r²SCAN+rVV10 run on Tl2I2O3 [P-1] finished: atomic volume = 23.5 Å³ per atom
rev-vdW-DF2 run on matlockite-type barium fluoroiodide finished: atomic volume = 28.5 Å³ per atom [experiment: volume 28.74 Å³/atom (diffraction)]
r2SCAN run on cesium hexafluorobromate (CsBrF6) [R-3] finished: atomic volume = 17.9 Å³ per atom [experiment: volume 17.48 Å³/atom (diffraction)]
rev-vdW-DF2 run on SbIF2 [Amm2] finished: atomic volume = 26.0 Å³ per atom
r2SCAN run on CrW4SiB2 [I4/mcm] finished: atomic volume = 12.1 Å³ per atom
r²SCAN+rVV10 run on Al11Hf4Si [Pmmm] finished: atomic volume = 16.6 Å³ per atom
r2SCAN run on Ti2Pb3O7 [Imm2] finished: atomic volume = 14.6 Å³ per atom
r2SCAN run on AlLuF6 [Pn-3] finished: atomic volume = 14.6 Å³ per atom